We ran HSEsol on B2NP [P3m1] and found that its computed direct band gap is 1.794 eV. When β-quartz silicon dioxide (+3% (0001) biaxial strain) is calculated with GGA-PBEsol, the unit-cell parameter a is 5.236 angstrom, the unit-cell edge length c is 5.356 angstrom, the ρ is 2.354 g/cm3, the average nearest-neighbor distance ⟨d_NN⟩ is 1.625 angstrom, the shortest Si nearest-neighbour distance is 1.625 angstrom and the longest Si bond length in the first coordination shell is 1.625 angstrom. Experimentally, unstrained SiO2 (high quartz (hexagonal, called α in source), P6222) has a density of 2.533 g/cm³ (high-temperature form). Experimentally, unstrained SiO2 (β-quartz, P6222) has a = 4.999, c = 5.459 Å. When hexagonal HfZrN2 [P-6m2] ((10-10) in-plane biaxial strain of +2.25%, no out-of-plane cell relaxation) is calculated with DFT-LDA, the near-Fermi-level density of states (DOS, window half-width ≈ 0.2 eV) is 0.282 states/eV per atom. We ran GGA-PBE on CdSe [Fm-3m] and found that its volume is 23.5 Å^3/atom. In experiments on CdSe (P63mc), the volume is 28.05 Å³/atom (diffraction).